Measurements on MgTe (P63mc) find a volume of 33.00 Å³/atom (diffraction). At the HSE06 level, MgTe (F-43m) shows a volume of 33.8 A^3/atom. At the r²SCAN level, cubic ScPdHg$_{2}$ (Fm$\bar{3}$m) shows a volume of 18.9 A^3/atom. At the r²SCAN level, orthorhombic ScPtAl (Pnma) shows a volume of 17.5 A^3/atom. According to r²SCAN, triclinic La$_{17}$Sc$_{15}$O$_{48}$ (P$\bar{1}$) has a volume of 13.6 A^3/atom. At the optB86b-vdW level, tetragonal CsCu$_{4}$S$_{3}$ (P4/mmm) shows a volume of 18.6 A^3/atom. In the lab, LaB3O6 (C2/c) shows a volume of 10.53 Å³/atom (diffraction). According to r²SCAN, LaB3O6 (C2/c) has a volume of 10.6 A^3/atom. At the r²SCAN level, cubic Ba$_{4}$Bi$_{3}$SnO$_{12}$ (Im$\bar{3}$m) shows a volume of 16.0 A^3/atom. At the r²SCAN level, monoclinic Ti$_{8}$C$_{4}$Bi (C2/m) shows a volume of 13.9 A^3/atom. At the r²SCAN level, Mg2GaNbO6 (R3) shows a volume of 10.5 A^3/atom. According to r²SCAN+rVV10, triclinic LiMg$_{11}$HgAu$_{5}$Al$_{6}$O$_{24}$ (P$\bar{1}$) has a volume of 10.2 A^3/atom. According to r²SCAN+rVV10, cubic tantalum trifluoride (TaF$_{3}$) (Pm$\bar{3}$m) has a volume of 17.5 A^3/atom. According to MS2, monoclinic CaDyTiNbO$_{4}$N$_{2}$ (Pc) has a volume of 11.8 A^3/atom. Measurements on LiTe3 (P-3c1) find a volume of 29.25 Å³/atom (diffraction). At the r²SCAN+rVV10 level, monoclinic LiTe$_{3}$ (C2) (spin-unpolarized) shows a volume of 31.6 A^3/atom. According to r²SCAN, Os3H (R-3c) has a volume of 11.0 A^3/atom. At the HSEsol level, cubic SrHg$_{3}$Ti$_{4}$O$_{12}$ (Im$\bar{3}$) shows a volume of 11.1 A^3/atom. Experimentally, InCl (P213) has a volume of 29.56 Å³/atom (diffraction). At the r²SCAN level, orthorhombic indium(I) chloride (InCl) (Cmcm) shows a volume of 29.5 A^3/atom.